DFT results

Formula, Symmetry, Functional, Result, measured
V2MnO6, No. 136, r²SCANh, calculated least direct gap 1.12 eV; density 4.91 g/cm³; energy above competing phases 44 meV/atom, "V2MnO6 (C2/m): smallest direct gap 1.44 eV (powder, diffuse reflectance)"
Sc2Si2O7, Pnma, r²SCAN+rVV10, calculated least direct gap 5.04 eV, -
Ti2Cs6O7, No. 14, HSE06 hybrid DFT, calculated least direct gap 4.85 eV; calculated band gap with spin-orbit coupling 4.85 eV, -
ZnCu2SiTe4, No. 121, HSE06+D3, calculated least direct gap 1.30 eV; calculated band gap with spin-orbit coupling 0.95 eV; density 5.95 g/cm³; energy above competing phases -7 meV/atom, "band gap 1.47 eV (stannite, 300 K, direct), density 5.77 g/cm³ (stannite, 300 K, X-ray)"
InSbS3, No. 62, HSEsol, calculated least direct gap 2.25 eV; density 4.73 g/cm³, -
rhombohedral CsGeCl3, -, HSE06 hybrid DFT, calculated least direct gap 2.43 eV, -
GeO2, No. 162, r2SCAN meta-GGA, calculated least direct gap 1.98 eV, "GeO2 (rutile, P42/mnm): band gap 4.68 eV"
GaZn2O2N, No. 36, HSE06 hybrid DFT, calculated least direct gap 2.61 eV; density 5.79 g/cm³; energy above competing phases 19 meV/atom, -
Al2Ge2O7, P2/m, r2SCAN meta-GGA, calculated least direct gap 3.45 eV, -
delafossite AlCuO2, No. 166, r²SCAN+U, calculated least direct gap 3.47 eV, -
CaGa2N2, R-3m, HSE06 hybrid DFT, calculated least direct gap 2.35 eV; calculated band gap with spin-orbit coupling 2.35 eV, -
SnGa4O7, No. 31, HSE06 hybrid DFT, calculated least direct gap 4.21 eV; density 4.72 g/cm³; energy above competing phases 70 meV/atom, -
InScO3, No. 161, r²SCANh, calculated least direct gap 4.38 eV; density 5.69 g/cm³; energy above competing phases 46 meV/atom, -
BeSrK2I4Br2, No. 15, HSE06 hybrid DFT, calculated least direct gap 4.84 eV; calculated band gap with spin-orbit coupling 4.59 eV, -
Be2LiBO4, No. 7, r²SCANh, calculated least direct gap 9.19 eV; density 2.99 g/cm³; energy above competing phases 41 meV/atom, -
Ti2Tl6O6S, No. 12, r²SCAN+rVV10, calculated least direct gap 1.94 eV, -
scheelite-type ReNaO4, -, r²SCANh, calculated least direct gap 4.98 eV; density 5.50 g/cm³; energy above competing phases -194 meV/atom, density 5.39 g/cm³ (298 K)
VTl2O3, No. 6, r²SCAN+U, calculated least direct gap 1.21 eV; calculated band gap with spin-orbit coupling 0.99 eV, -
ordered GaSb0.8P0.2, No. 82, HSE06 hybrid DFT, calculated least direct gap 1.06 eV, -
Sr6La2Al4O15, Cc, HSE06 hybrid DFT, calculated least direct gap 5.60 eV; density 5.03 g/cm³, -
MgNi(BO3)2, R-3, r²SCAN+U, calculated least direct gap 1.72 eV, -
Ca10Sr5Li2Si4S18, No. 166, HSE06 hybrid DFT, calculated least direct gap 1.44 eV; calculated band gap with spin-orbit coupling 1.42 eV, -
Cu2HgGeSeS3, Cm, HSE06 hybrid DFT, calculated least direct gap 0.94 eV, -
CuRbTeS3, No. 198, r²SCAN+rVV10, calculated least direct gap 2.17 eV, CuRbTeS3 (P21/c): band gap 1.95 eV
CuSi2BS6, No. 122, HSE06 hybrid DFT, calculated least direct gap 3.16 eV, -
BeZnTe2, No. 115, HSE06 hybrid DFT, calculated least direct gap 2.81 eV, -
LiMgTiF6, P312, HSE06 hybrid DFT, calculated least direct gap 3.37 eV, -
chalcopyrite CdGeAs2, No. 122, HSE06 hybrid DFT, calculated least direct gap 0.44 eV; calculated band gap with spin-orbit coupling 0.38 eV, "band gap 0.53 eV, band gap 0.53 eV"
ordered SnTe0.5Se0.5, No. 14, HSE06 hybrid DFT, calculated least direct gap 1.24 eV, -
Pb2BaF6, No. 164, HSE06 hybrid DFT, calculated least direct gap 6.14 eV; calculated band gap with spin-orbit coupling 5.64 eV, -
BaSrMg2Zn2P4, P21/m, HSE06 hybrid DFT, calculated least direct gap 1.55 eV, -
PF3, No. 160, HSE06 hybrid DFT, calculated least direct gap 7.65 eV, -